First-principles data

HSE06@PBE run on ZnSe [P63mc], on the lattice of ZnS finished: calculated electronic band gap = 2.95 eV; vs observed: unstrained ZnSe (wurtzite, P63mc): band gap = 2.8 eV (300 K, direct)
PET-OMat-S (machine-learned potential) run on Pt2Bi3 [No. 194] finished: atomic volume = 25.5 Å3/atom
GLLB-SC run on Pb2ZrSnO6 [No. 160], +1.6% biaxial strain in the (0001) plane, other dimensions held finished: calculated electronic band gap = 5.14 eV
LDA run on MgFeO2 [No. 166], +1% uniaxial strain along [1-100] finished: magnetization M = 1.00 μB/atom
PBEsol run on GaSc3O6 [No. 146], -2% biaxial strain in the (0001) plane finished: effective mass of electrons = 1.63 m0
PBE run on Rb3Na2Br5 [No. 139], at 2 GPa finished: lattice parameter a = 4.589 Å, cell length c = 31.89 Å, mass density = 3.470 g/cm3, average distance from each atom to its closest neighbor = 3.110 Å, smallest first-neighbour distance of sodium = 2.981 Å, maximum first-shell bond length around sodium = 3.247 Å
LDA run on Sr2AsH [P4/mmm] (remark: doubtful) finished: density of states within about 0.2 eV of the Fermi energy = 0.030 states/eV per atom
r2SCAN run on K2GaBO4 [No. 216] finished: lowest zone-centre optic mode frequency (negative when imaginary) = -209.3 cm⁻¹
PBE run on defect chalcopyrite zinc gallium telluride finished: mass density = 5.369 g/cm3, average distance from each atom to its closest neighbor = 2.676 Å, lattice parameter a = 6.066 Å, cell length c = 12.02 Å, Zn-site bond length averaged over the 4 nearest neighbours = 2.691 Å; vs observed: density = 5.67 g/cm³ (defect chalcopyrite, structure assignment uncertain), a = 5.937, c = 11.87 Å (defect chalcopyrite, 298 K, structure uncertain)
PET-OMat-S (machine-learned potential) run on CaAl2Si2-type BaCd2As2 finished: elastic stiffness c44 = 21.99 GPa
PET-OMat-S (machine-learned potential) run on Fe6PtNi [P4/mmm] (remark: doubtful: it relaxed to a cell whose proportions differ from the given one's by over 8%; without LO-TO splitting) finished: highest Γ-point phonon frequency = 289 cm⁻¹
PBE+D3(BJ) run on arsenic(III) oxide [No. 164] finished: atomic volume = 11.7 Å3/atom; vs observed: As2O3 (P21/c): volume = 15.74 Å³/atom (diffraction)
LDA run on YAlInN3 [No. 156] finished: effective mass of electrons = 0.42 m0
MACE-MPA-0 (machine-learned potential) run on HfW3Mo2N6 [No. 164], -2% biaxial strain in the (0001) plane finished: strain energy = 21.43 meV per atom, average of the two in-plane principal stresses (tension taken as positive) = -17.61 GPa
PET-MAD-S 1.6 (machine-learned potential) run on CsRbSCl6 [P42/mmc] finished: isotropic aggregate VS = 1.638 km/s, elastic Debye temperature θD = 176.3 K
PBE run on rock salt indium(III) nitride finished: compression modulus = 162 GPa; vs observed: bulk modulus = 170 GPa (rocksalt)